Simulation summary

Q: What does HSE06 give for MgPbZn4Te6 (P3m1)?
A: The computed E_g is 1.4 eV.

Task: estimate the PBEsol+DMFT result for CsCl-type RhIn (Pm-3m) (-1.5% biaxial strain in the (001) plane).
Answer: computed E_g 0.0 eV

Task: estimate the v2-sregTM result for Pb2Si5C (P3m1).
Answer: computed E_g 0.0 eV

Task: estimate the HSE06 result for VTe2 (P63mc) (+1.5% biaxial strain in the (0001) plane).
Answer: computed E_g 0.0 eV

Q: What does HSEsol give for BaZrIrAl (F-43m)?
A: The computed E_g is 0.3 eV.

Task: estimate the HSE06 result for Ti3Pt3Si2Ge (P-6).
Answer: computed E_g 0.0 eV

Q: What does HSE06+D3 give for HgBrI (Cmc21)?
A: The computed E_g is 3.3 eV.
In the lab, HgBrI (alloy, Cmc21) shows a band gap of 2.7 eV (approximate absorption edge from UV-vis diffuse reflectance).

Task: estimate the HSE06 result for MgTe (F-43m) (at 3 GPa).
Answer: computed E_g 3.5 eV
Measurements on MgTe (F-43m) at ambient pressure find a band gap of 3.6 eV.

Q: What does OFR2 give for UCuP2 (I4/mmm)?
A: The computed E_g is 0.0 eV.

Task: estimate the rev-vdW-DF2 result for MgIn2S4 (P63mc).
Answer: computed E_g 0.5 eV

Q: What does HSE06 give for Ti2TaNbRu2Al10 (I4/mmm)?
A: The computed E_g is 0.0 eV.

Q: What does mBEEF give for La2Au3Al4Ge (P-4m2)?
A: The computed E_g is 0.0 eV.

Q: What does PBE0 give for ordered In0.625Ga0.25Sc0.125N (P3m1)?
A: The computed E_g is 1.9 eV.

Q: What does HSE06 give for MgAg2C2O6 (P-3)?
A: The computed E_g is 3.5 eV.

Task: estimate the HSE06 result for ordered Sr0.5Ca0.5HfO3 (Pmn21).
Answer: computed E_g 6.0 eV

Task: estimate the HSE06 result for Y4Hf3Si3O18 (Cm).
Answer: computed E_g 5.5 eV

Q: What does HSE03 give for 9R Li?
A: The computed E_g is 0.0 eV.
Experiment gives it a band gap of 0 eV (a metal, no gap).

Q: What does vdW-DF-C09 give for AgAlGeS4 (I-4) (uniaxial strain ∥ [001]: -2%)?
A: The computed E_g is 2.1 eV.

Task: estimate the rev-vdW-DF2 result for HfTaSnTe6 (P3m1).
Answer: computed E_g 0.0 eV

Task: estimate the HSE06 result for CaCu2In2S5 (P1).
Answer: computed E_g 1.3 eV

Task: estimate the SOGGA result for Y3IrAl3SnGe (P-6) (-1.5% uniaxial strain along [11-20]).
Answer: computed E_g 0.0 eV

Q: What does CAM-B3LYP give for MnBeSe2 (I-42d) (remark: not the ground state)?
A: The computed E_g is 4.9 eV.

Q: What does evGW@r2SCAN give for Ga4Si3GeO14 (R-3m)?
A: The computed E_g is 4.4 eV.

Task: estimate the r2SCANh result for C4H20Cl6Ir2O6 (P-1).
Answer: computed E_g 3.4 eV

Q: What does LDA give for MnP-type VS (-2.4% (010) biaxial strain)?
A: The computed E_g is 0.0 eV.

Q: What does PBEsol+DMFT give for ordered Mg1.5Zn0.5VO4 (R-3m)?
A: The computed E_g is 0.5 eV.

Q: What does HSE06 give for Sc5Pt4Ga (P4/mmm)?
A: The computed E_g is 0.0 eV.

Q: What does HSE06 give for ordered Ga1.5Al0.5NSb (Pm)?
A: The computed E_g is 0.0 eV.

Task: estimate the HSE12s result for gamma′-Ni3Al (Pm-3m) (+1.6% uniaxial strain along [111]).
Answer: computed E_g 0.0 eV
When unstrained Ni3Al (Cu3Au type, Pm-3m) is measured, the band gap is 0 eV (a metal, no gap).

Task: estimate the r2SCAN result for PbHgS2 (P3m1).
Answer: computed E_g 1.0 eV

Task: estimate the HISS result for Hf5MoNi4 (P4/mmm).
Answer: computed E_g 0.0 eV

Q: What does HSE12 give for SbOBr (P4/nmm) (+1.5% biaxial strain in the (001) plane)?
A: The computed E_g is 2.5 eV.